First-principles data

At the PBE level, Mn2FeP12 [P-1] shows a largest spin moment on one atom of 0.730 μB.

At the r2SCAN level, tetragonal Fe₂Na₂KF₇ [I4/mmm] shows a largest spin moment on one atom of 3.660 μB.

At the rev-vdW-DF2 level, rhombohedral MnGeCl₆ [R3] shows a largest spin moment on one atom of 4.369 μB.

According to HSE03, rhombohedral Ti₂NiCoO₆ [R3] (ε_[0001] = +2.4%, uniaxial) (remark: not the ground state) has a largest spin moment on one atom of 2.591 μB.

At the PBE level, tetragonal Ni₂La₂Mg [P4/mbm] shows a largest spin moment on one atom of 0.000 μB.

According to vdW-DF-C09, orthorhombic NbFeLiO₄ [Imma] has a largest spin moment on one atom of 3.583 μB.

Measurements on unstrained NaVO2 (C2/m) find an ordered moment of 0.98 μB (powder, for V). At the PBE level, NaVO2 [R-3m] (+3% biaxial strain in the (001) plane, other dimensions held) (remark: not the ground state) shows a largest spin moment on one atom of 1.536 μB.

According to PBE+U, Mn3FeF10 [P21/c] has a largest spin moment on one atom of 4.660 μB.

According to PBE+U, tetragonal Bi₂Ni₂Eu [P4/nmm] has a largest spin moment on one atom of 6.740 μB.

According to PBE, orthorhombic MnCr₅Sb₃ [Imm2] has a largest spin moment on one atom of 3.670 μB.

At the HSE06 level, orthorhombic V₂TiHfO₈ [Imm2] shows a largest spin moment on one atom of 0.789 μB.

At the HSE03 level, rhombohedral WNi₂CoO₆ [R3] (P = 2 GPa) shows a largest spin moment on one atom of 2.659 μB.